LDA predicts that rhombohedral In<sub>2</sub>Al<sub>3</sub>As<sub>4</sub>Sb (#160) (remark: doubtful: the gap is so narrow that the bands may be inverted) has a hole mass (harmonic mean over directions) of 0.106 m_e.
GFN1-xTB (tight binding) gives rhombohedral AuCu<sub>5</sub>Cl<sub>6</sub> (#146) a volume of 21.9 Å³ per atom.
PW91 predicts that BiTaO4 (I41/amd) has a theoretical band gap of 2.98 eV. Experiment gives BiTaO4 (P-1) a band gap of 2.77 eV (powder, UV-visible diffuse reflectance).
PBEsol predicts that tetragonal Zr<sub>3</sub>HfO<sub>8</sub> (#115) (biaxially strained by +0.75% in the (001) plane) (remark: without LO-TO splitting) has a highest zone-center phonon of 645 cm⁻¹.
MACE-MPA-0 (machine-learned potential) gives tetragonal Sr<sub>2</sub>TiIrO<sub>6</sub> (#124) a formation energy of -2.52 eV per atom.
PBEsol gives Ti2SiGe (P-6m2) (-2.4% biaxial strain in the (0001) plane) (remark: without LO-TO splitting) a highest zone-center phonon of 421 cm⁻¹.
PBE predicts that tetragonal MoZr<sub>2</sub>VN<sub>4</sub> (#99) has a formation energy of -1.10 eV per atom.
PBEsol gives orthorhombic Ga<sub>6</sub>P<sub>5</sub>As (#25) (remark: doubtful: it includes the strain energy of another functional's geometry) a formation energy of -0.36 eV per atom.
PBEsol gives orthorhombic Ta<sub>2</sub>NbGe<sub>6</sub> (#21) a longest distance from Ta to its first shell of neighbours of 2.874 Å.
rev-vdW-DF2 gives Li2Zn2AlSb (R3m) (-1% uniaxial strain along [0001]) a density of states within about 0.2 eV of the Fermi level of 0.256 states/eV per atom.
PET-OMAD-S (machine-learned potential) predicts that orthorhombic CdZn<sub>3</sub>S<sub>2</sub>Te<sub>2</sub> (#35) ([001] axis strained uniaxially by +0.5%) has a volume of 24.8 Å³ per atom.
PBE gives tetragonal Ge<sub>9</sub>Si (#119) a lowest optical phonon at the zone centre (negative if imaginary) of 60.33 cm⁻¹.
HSE06 predicts that trigonal TiSn<sub>2</sub>Te<sub>6</sub> (#164) has a theoretical band gap of 0.00 eV.
PBEsol predicts that orthorhombic Na<sub>4</sub>Au<sub>2</sub>SbAs (#38) (biaxially strained by -0.75% in the (100) plane) (remark: doubtful: the gap is so narrow that the bands may be inverted) has a hole mass (harmonic mean over directions) of 0.257 m_e.
PET-MAD-S 1.6 (machine-learned potential) gives HgHfNSb (P3m1) a formation energy of 0.15 eV per atom.
PBE predicts that Sn6CO (P312) has a density of states within about 0.2 eV of the Fermi level of 0.498 states/eV per atom.
PBE gives fcc iridium a bulk modulus of 341 GPa. As measured, it has a bulk modulus of 355 GPa (fcc).
PBEsol gives tetragonal SnGeSi<sub>14</sub> (#115) a volume of 21.0 Å³ per atom.
PBEsol predicts that trigonal NbSnTe<sub>4</sub> (#164) (constrained to the VSnTe<sub>4</sub> lattice) has a density of states within about 0.4 eV of the Fermi level of 0.613 states/eV per atom.
PW91 predicts that Ag2TaNbO6 (R3) (remark: doubtful: it includes the strain energy of another functional's geometry) has a formation energy of -2.11 eV per atom.
MACE-MPA-0 (machine-learned potential) predicts that orthorhombic Mg<sub>2</sub>ZrO<sub>4</sub> (#74) ([010] axis strained uniaxially by +1%) has an energy relative to the unstrained cell of 0.829 meV/atom and a uniaxial stress, positive in tension of 2.165 GPa.
PBE gives monoclinic Si<sub>2</sub>GeC (#8) ([010] axis strained uniaxially by +2%) a density of states within about 0.2 eV of the Fermi level of 0.164 states/eV per atom.
PBE+D3 predicts that orthorhombic MgZnCl<sub>4</sub> (#65) has an electron effective mass of 0.35 electron masses.
r2SCAN+D3(BJ) gives trigonal MoO<sub>2</sub> (molybdenum dioxide) (#164) a density of 6.147 g/cm³, a mean distance to the nearest neighbour of 2.036 Å, a lattice constant a of 2.903 Å, a lattice constant c of 4.736 Å and a shortest distance from Mo to another atom of 2.036 Å. As measured, MoO2 (monoclinic, P21/c) has a density of 6.44 g/cm³.